First-principles data

AgBiP2S6 (space group P-1), on the r2SCAN+rVV10 structure / HSE06 with spin-orbit coupling / computed least direct gap: 1.78 eV; vs expt.: band gap = 1.7 eV (powder, 295 K, diffuse reflectance)
rubidium carbonate (Rb2CO3) (space group P21/c, monoclinic) / BEEF-vdW / formation energy: -1.78 eV/atom; vs expt.: formation enthalpy = -269.6 kcal/mol (298 K)
paraelectric cesium dihydrogen phosphate / rev-vdW-DF2 / volume: 14.4 Å³/atom; vs expt.: volume = 14.67 Å³/atom (diffraction)
monticellite (calcium magnesium orthosilicate) / vdW-DF2 / bulk modulus: 99 GPa; vs expt.: bulk modulus = 113 GPa (olivine, single crystal, 300 K, isothermal, K' fixed at 4, natural sample with minor Fe, high-pressure X-ray diffraction)
hexagonal chromium monohydride / MS2 / volume: 7.2 Å³/atom
Ca2ZnSi2O7 (space group P-421m, tetragonal) / LDA (remark: of the electrons alone, at long wavelengths) / refractive index: 1.77 / birefringence: 0.00886; vs expt.: refractive index = 1.669 (hardystonite, at 589 nm, in the basal plane)
scheelite strontium tungstate (space group I41/a, tetragonal) / HSE / computed band gap: 6.17 eV
chalcopyrite CuGaTe2 (space group I-42d) / B3LYP / computed least direct gap: 1.25 eV; vs expt.: band gap = 1.23 eV (chalcopyrite)